DFT results

CdHgSe2 [P3m1, no. 156] / PBEsol / modulus of rigidity (Hill average): 14.06 GPa / Young's modulus (Voigt–Reuss–Hill average): 38.67 GPa / single-crystal elastic constant C11: 71.74 GPa / single-crystal elastic constant C12: 45.32 GPa / single-crystal elastic constant C13: 37.05 GPa / single-crystal elastic constant C33: 81.25 GPa
WMoO6 [P4mm], +0.8% uniaxial strain along [100] / PBE / c-axis length: 4.093 Å / crystallographic density D_x: 5.376 g/cc / nearest-neighbor distance averaged over all atoms: 1.817 Å / shortest O–neighbor distance in the first coordination shell: 1.710 Å / longest O bond length in the first coordination shell: 1.911 Å / ⟨ε_⊥⟩: -0.349 %
Hg2Pt [P4/mmm, no. 123], -1.5% strain applied along the [110] axis / r²SCAN / lattice constant a: 4.777 Å / c-axis length: 2.961 Å / crystallographic density D_x: 14.65 g/cc / nearest-neighbor distance averaged over all atoms: 2.810 Å / shortest Pt–neighbor distance in the first coordination shell: 2.810 Å / longest Pt bond length in the first coordination shell: 2.961 Å [lab value: unstrained Hg2Pt (P4/mmm): a = 4.68, c = 2.91 Å; unstrained Hg2Pt (Hg2Pt type, tetragonal, P4/mmm): density 15.6 g/cm³ (calculated from lattice parameters)]
B1 InN, at the lattice parameters of ZrN / PBEsol (remark: without LO-TO splitting) / highest-frequency Γ mode without LO–TO splitting: 339 cm⁻¹ [lab value: InN (F-43m): highest zone-centre phonon 457 cm⁻¹ (film, Raman scattering)]
HfO8Zr3 [I-42m, no. 121], +1.5% strain applied along the [001] axis / PBEsol / direction-averaged hole mass m_h (harmonic mean): 1.262 mₑ
BAlSb2 [P-4m2] / PBEsol (remark: without LO-TO splitting) / highest-frequency Γ mode without LO–TO splitting: 511 cm⁻¹
Cu3GaN [Pm-3m, no. 221] / r²SCAN+SOC / density of states within about 0.2 eV of the Fermi energy: 0.362 states/eV per atom
As2Mg3 [Pn-3m, no. 224] / r²SCAN+D3(BJ) / theoretical VBM–CBM gap: 1.28 eV [lab value: As2Mg3 (cubic, Ia-3): band gap 2.6 eV]